Simulation summary

1. 4H-tin(IV) sulfide, 2D sheet, 2-layer stack: PBE0@PBE calculated band-gap energy 2.93 eV; vs experiment: bulk SnS2 (4-layer polytype, P63mc): band gap = 2.22 eV (optical absorption)
2. Y₂AgAuTi₄O₁₂ in Pm, monoclinic: DFT-PBEsol calculated band-gap energy 1.42 eV
3. HgZnSe2 in P3m1, (11-20) surface, 8.3 Å film: DFT-HSE06 calculated band-gap energy 2.12 eV
4. TlSe-type thallium monosulfide: HSE06@PBE calculated band-gap energy 1.24 eV; vs experiment: band gap = 0.9 eV
5. Cd3HgSe2S2 in Pm: DFT-HSE06 calculated band-gap energy 0.96 eV
6. rhombohedral germanium monoselenide in R3m, rhombohedral, 2D sheet, 1 ML: rev-vdW-DF2 calculated band-gap energy 2.29 eV; vs experiment: GeSe (Pnma): band gap = 1.26 eV (nanostructure, 4 layers, diffuse reflectance)
7. Zn₅S₃Se₂ in R3m, rhombohedral: DFT-PBEsol calculated band-gap energy 1.41 eV
8. TiVO4 in Cmmm, (100) surface, 13.0 Å film: DFT-PBE calculated band-gap energy 0.00 eV
9. (100)-oriented t-hafnia surface, film 8.8 angstroms in thickness: MS2 calculated band-gap energy 3.43 eV; vs experiment: bulk HfO2 (phase not stated): band gap = 5.78 eV
10. hafnium titanate in P2/c, monoclinic: DFT-HSE06 calculated band-gap energy 4.43 eV; vs experiment: HfTiO4 (orthorhombic, Pbcn): optical gap = 3.42 eV (film, annealed, indirect allowed transition, XPS Hf:Ti 0.38:0.62, optical absorption)
11. chalcopyrite MgSiN2 in I-42d: HSE06@PBE calculated band-gap energy 4.79 eV; vs experiment: MgSiN2 (wurtzite-type superstructure, orthorhombic, Pna21): band gap = 5.6 eV (powder, X-ray absorption and emission spectroscopy)
12. metallic lead in Im-3m, cubic: rSCAN calculated band-gap energy 0.00 eV; vs experiment: Pb (Fm-3m): band gap = 0 eV (a metal, no gap)
13. Na₂ReI₆ in R-3, rhombohedral, 2D sheet, 1 ML: PBE0@PBE calculated band-gap energy 3.23 eV
14. zinc(II) selenide, slab cut parallel to the (110) plane, approximately 8 Å thick, with Te on the outermost Se sites: DFT-PBEsol calculated band-gap energy 1.65 eV
15. (10-10)-oriented BaTaS₃ surface in P6₃/mmc, hexagonal, film 17.7 angstroms in thickness: DFT-PBE calculated band-gap energy 0.00 eV
16. W₃MoSe₅STe₂ in Pm, monoclinic: HSE06@PBE calculated band-gap energy 1.17 eV
17. (11-20)-oriented In₃Ga₂P₂As₃ surface in R3m, rhombohedral, film 8.3 angstroms in thickness: DFT-PBEsol calculated band-gap energy 1.11 eV
18. (010)-oriented SnSiO₄ surface in Cmmm, orthorhombic, film 16.3 angstroms in thickness: DFT-PBEsol calculated band-gap energy 1.32 eV
19. (010)-oriented InGaAlSb₃ surface in Imm2, orthorhombic, film 8.9 angstroms in thickness: HSE06@PBE calculated band-gap energy 1.14 eV
20. BiAsSeTe₂ in R3m, rhombohedral, 2D sheet, 3-layer stack: HSE06@PBE calculated band-gap energy 0.48 eV
21. InGa2PAs2 in P3m1: DFT-HSE06 calculated band-gap energy 0.92 eV
22. Li2TaNbO6 in R3: SCAN calculated band-gap energy 3.99 eV
23. tungsten disulphide in P6₃/mmc, hexagonal, 2D sheet, 5-layer stack: HSE06@PBE calculated band-gap energy 1.46 eV; vs experiment: WS2 (tetralayer, P63/mmc): optical gap = 1.49 eV (few layers, 4 layers, 300 K, photoluminescence)
24. β-NaS in P63/mmc, (11-20) surface, 8.9 Å film: DFT-HSE06 calculated band-gap energy 2.57 eV